Task: estimate the optPBE-vdW result for Sr2HfTiSe6 [P4mm].
Answer: computed band gap Eg 0.0 eV

Q: What does HSEsol give for BaSc2FeO6 [R-3]?
A: The computed band gap Eg is 2.8 eV.

Task: estimate the evGW@r²SCAN result for C10H12N2 [P21/c] (at 1.5 GPa).
Answer: computed band gap Eg 6.7 eV

Task: estimate the r²SCAN result for Cu2FeAlO4 [P-3m1] ((10-10) biaxial strain, ε = +3%).
Answer: computed band gap Eg 0.2 eV

Task: estimate the r²SCAN50 result for Li2ZnTi3O8 [P213] ((001) biaxial strain, ε = +0.8%).
Answer: computed band gap Eg 8.4 eV

Task: estimate the B1WC result for PbCl2F [I4/mmm].
Answer: computed band gap Eg 1.7 eV

Task: estimate the GGA-PBEsol result for ordered AlAs0.8Sb0.2 [Imm2].
Answer: computed band gap Eg 0.8 eV

Q: What does HSE give for Mg3ZnSe3Te [Pmm2] (same cell size and shape as Cd3ZnSe3Te)?
A: The computed band gap Eg is 2.4 eV.

Task: estimate the HSE12s result for MnNiTe2O8 [P-3m1] (remark: doubtful: the run may have ended in a false, metastable or unconverged electronic or spin state).
Answer: computed band gap Eg 1.9 eV

Task: estimate the LAK result for Ga6AlInAs7Sb [Cm] (-0.5% strain applied along the [001] axis).
Answer: computed band gap Eg 1.1 eV

Q: What does rev-vdW-DF2 give for LiGa3As2Se2 [P-4m2]?
A: The computed band gap Eg is 0.5 eV.

Task: estimate the r²SCANh result for SnI3Br [Pmn21].
Answer: computed band gap Eg 2.8 eV

Q: What does HSE06+D3(BJ) give for BiSb5Te9 [P3m1] (same cell size and shape as InSb5Te9)?
A: The computed band gap Eg is 0.4 eV.

Q: What does HSE give for BaPt2P [I41/amd] ((110) biaxial strain, ε = +4.5%)?
A: The computed band gap Eg is 0.0 eV.

Task: estimate the TASK result for MgZn3Se4 [P-43m] (on the lattice of MgZn3Po4).
Answer: computed band gap Eg 1.9 eV

Q: What does HSEsol give for YMnC2 [Cmcm] (spins up-up-down-down)?
A: The computed band gap Eg is 0.0 eV.

Q: What does DD-r²SCANH give for ferrocene (C10H10Fe) [P21/c] (at 3 GPa)?
A: The computed band gap Eg is 6.7 eV.

Task: estimate the HSE result for K2CuAuCl6 [I4/mmm] (+1.5% (001) biaxial strain, out-of-plane dimension fixed).
Answer: computed band gap Eg 1.3 eV

When MgMoO4 (C2/m) is measured, the optical gap is 4.97 eV (the energy at which the edge's Urbach tails converge, from 100 to 500 K, by optical absorption, on a single crystal).
Q: What does DFT-LDA give for β-MgMoO4 (+3% strain applied along the [100] axis)?
A: The computed band gap Eg is 3.7 eV.

Q: What does HSE give for Na2O [Fd-3m] (+2% biaxial strain in the (111) plane, other dimensions held)?
A: The computed band gap Eg is 2.3 eV.

Q: What does GGA-PBEsol give for Mg2CdZnS4 [P3m1] (P3m1 order with 40% unlike pairs)?
A: The computed band gap Eg is 1.9 eV.

Q: What does GW (G₀W₀@HSE06) give for Ag2BaNb2O7 [I4/mmm]?
A: The computed band gap Eg is 2.7 eV.

Q: What does vdW-DF3-opt2 give for Zr2MoSiC4 [P3m1]?
A: The computed band gap Eg is 0.0 eV.

Task: estimate the HSE result for TiVCr2N4 [Pmmm] (remark: doubtful).
Answer: computed band gap Eg 0.0 eV

Q: What does HSE06+D3(BJ) give for C4H4I2ZnN2 [Imma] (at 6 GPa)?
A: The computed band gap Eg is 1.8 eV.

Q: What does HSE06+D3 give for CO2 [Pbcn] (at 4.5 GPa)?
A: The computed band gap Eg is 8.6 eV.

Task: estimate the HSE result for Ag2CdGeTe3S [Cm] (ordered, space group Cm, 50% unlike pairs).
Answer: computed band gap Eg 1.0 eV

Q: What does OFR2 give for Co5Ir [P4/mmm] (-1.5% (001) biaxial strain, out-of-plane dimension fixed)?
A: The computed band gap Eg is 0.0 eV.

Task: estimate the BLYP result for MgAl2GeO6 [R3].
Answer: computed band gap Eg 4.7 eV

Task: estimate the HSE result for KBiZr2O6 [R3].
Answer: computed band gap Eg 4.9 eV

Task: estimate the HSE result for InGa5P2As4 [P3m1].
Answer: computed band gap Eg 0.9 eV

Task: estimate the PBE0 result for LiBiO2 [P21/m].
Answer: computed band gap Eg 4.2 eV